DFT results

With DFT (PBE), we obtain for the (10-10) face of epsilon-tantalum nitride in P-62m, #189 (12.1 Å film) a density of states N(E) averaged over approximately E_F ± 0.2 eV of 0.358 states/eV per atom.

Calculations on the (010) face of orthorhombic lead chromate (PbCrO4) in Cmmm, #65 (6.7 Å film) with DFT (PBEsol) yield a nearest-neighbor distance averaged over all atoms of 1.949 Å, a slab thickness between the outermost nuclei of 5.852 Å and a min. internuclear distance of 1.830 Å.

With DFT (PBE), we obtain for natrite (sodium carbonate) a cell volume per atom of 12.0 A^3/atom. Measurements on it find a volume of 11.56 Å³/atom (295 K, diffraction).

With r2SCAN+rVV10, we obtain for a sheet of SiSSe in P3m1 (1 layer) an energy of cleavage of 0.28 J/m2.

Calculations on MgCdZnO3 in Cmc21 with SevenNet-l3i5 (machine-learned potential) yield a cell volume per atom of 13.7 A^3/atom.

Calculations on the (010) face of orthorhombic PZT 50/50 (Pb2ZrTiO6) in Amm2, #38 (8.0 Å film) with DFT-LDA yield an E_vac − E_VBM of 5.73 eV.

With HSE06@PBE, we obtain for a sheet of trigonal WSSe in P-3m1, #164 (1 layer) (remark: doubtful) a CBM depth below vacuum of 2.90 eV.

With HSE03, we obtain for rhombohedral YSc4N5 in R-3m, #166 a calculated max. energy gap near E_F of 0.641 eV and a calculated electronic gap between occupied and empty levels of 0.641 eV.